Computed values

crystal  symmetry  system  functional  remark  result  measured
BaCu4Sb12  Im-3  -  a learned potential, quasi-harmonic to first order, on a structure that the potential relaxed and DFT didn't  -  coefficient of linear thermal expansion parallel to c at 300 K (machine learning force field) 13.9 ×10⁻⁶ K⁻¹  -
cubic stannous sulfide  P2_13  -  r2SCAN meta-GGA  -  crystal density 4.53 g/cm³; decomposition energy (negative if stable) 38 meV atom⁻¹; atomisation energy per atom 3.56 eV/atom  SnS (Pnma): density = 5.08 g/cm³ (288 to 298 K), cohesive energy = 682 kJ/mol (heats of formation)
cubic Ir2LiGe  Fm-3m  -  phonons alone in r²SCAN, at 300 K  -  electron mean free path λ at 300 K (r2SCAN) 36.2 nm  -
orthorhombic InTlBr2  Pmma  -  optB86b-vdW  -  magnetization M 0.00 Bohr magnetons per atom  -
tetragonal AgCsCl3  I4/mmm  -  r²SCAN+rVV10  -  magnetization M 0.00 Bohr magnetons per atom  -
Li2Y2S3  R-3m  wavelength: 633, thickness: 10  PBEsol, from the optical spectrum  -  intraband plasma energy ħω_p 3.27 eV  -
cubic InAuMg  F-43m  -  r2SCAN meta-GGA  -  minimum ħω_p over polarizations 7.62 eV; solar-weighted absorptance of a planar surface 21 %; −ε1/ε2 at 633 nm 3.08; reflectance at 633 nm 87 %; visible light transmission (VLT) at 10 nm film thickness 53 %  -
hexagonal tantalum(IV) carbide  P6_3/mmc  -  r²SCAN, from the optical spectrum  -  intraband plasma energy ħω_p 3.96 eV  TaC (Fm-3m): plasma energy = 7.9 eV (fit to optical phase data)
hexagonal SnAgTm  P6_3mc  -  r2SCAN meta-GGA  4f moments left out  magnetization M 0.00 Bohr magnetons per atom  -
orthorhombic LuSI  Pmmn  -  LAK  -  theoretical Eg,dir − Eg (LAK) 0.00 eV  -
rhombohedral NbZr3C2N2  R-3m  -  r2SCAN meta-GGA  -  magnetization M 0.00 Bohr magnetons per atom  -
rhombohedral WSi2P4  R3m  -  r²SCAN+rVV10  -  volume per atom 18.6 Å³ per atom  -